{"formula": "trigonal YRu₂O₆", "sg": "P3̄1m, no. 162", "xc": "r²SCAN", "calculated bandgap [eV]": 0.12}
{"formula": "orthorhombic cesium molybdate", "case": "(011) surface", "xc": "r²SCAN+rVV10", "γ_surf [J m⁻²]": 0.36}
{"formula": "magnetoplumbite-type SrCo₁₂O₁₉", "xc": "HSE06", "calculated bandgap [eV]": 0.88}
{"formula": "rhombohedral Ba₂Mg₁₅Al₂", "sg": "R3̄m, no. 166", "xc": "r²SCAN", "net magnetic moment μ [μB per atom]": 0.00}
{"formula": "orthorhombic ZrNiSi₂", "sg": "Pbam, no. 55", "xc": "r²SCAN", "volume per atom [Å³ per atom]": 14.4}
{"formula": "trigonal YSc₂N₃", "sg": "P3̄m1, no. 164", "xc": "r²SCAN+rVV10", "ρ [g/cm³]": 4.94, "signed distance to the hull of all other phases (positive above) [meV/atom]": 54, "cohesive energy of the solid [eV atom⁻¹]": 6.66}
{"formula": "hexagonal La₂Zn₆Ge₃", "sg": "P6̄2m, no. 189", "xc": "r²SCAN", "ρ [g/cm³]": 6.99, "signed distance to the hull of all other phases (positive above) [meV/atom]": -18, "cohesive energy of the solid [eV atom⁻¹]": 3.09, "DOS at EF [per eV per atom]": 0.10}
{"formula": "tetragonal Ba₃Ho₂O₆", "sg": "I4/mmm, no. 139", "xc": "DD-RSH-CAM", "remark": "4f levels left out", "calculated bandgap [eV]": 5.34}
{"formula": "monoclinic Cd₃Ta₂O₈", "sg": "C2/c, no. 15", "xc": "an optimally tuned hybrid with spin-orbit coupling", "calculated bandgap [eV]": 4.70}
{"formula": "NaLa2TaO6", "sg": "P21/c", "xc": "r²SCAN", "shear elastic modulus [GPa]": 56, "tensile modulus [GPa]": 143}
{"formula": "monoclinic HgGa₂Se₃", "sg": "P2₁/m, no. 11", "xc": "r²SCAN+D4", "volume per atom [Å³ per atom]": 30.3}
{"formula": "MgSb2O6", "sg": "P-31m", "xc": "HSE06", "formation energy per atom [eV atom⁻¹]": -1.72, "experiment": "MgSb2O6 (bystromite (tetragonal), P42/mnm): formation enthalpy = -1743 kJ/mol (powder, 298.15 K, high-temperature oxide melt solution calorimetry)"}
{"formula": "zincblende cadmium sulfide", "sg": "F4̄3m, no. 216", "case": "beryllium in an interstitial position", "xc": "r²SCAN", "interstitial beryllium binding energy [eV]": -2.56, "excess volume of the cell with one added Be atom over the pristine cell [Å³]": 25.5, "total magnetic moment of the cell with one extra Be atom relative to the pristine cell [Bohr magnetons]": 0.00}
{"formula": "rhombohedral Mo₃₁SbO₄₈", "sg": "R3, no. 146", "xc": "r²SCAN+U", "net magnetic moment μ [μB per atom]": 0.04}
{"formula": "Ti3Rh5", "sg": "Pbam", "xc": "r²SCAN", "net magnetic moment μ [μB per atom]": 0.00}
{"formula": "AgGe63", "sg": "P-43m", "xc": "r²SCAN", "volume per atom [Å³ per atom]": 22.9}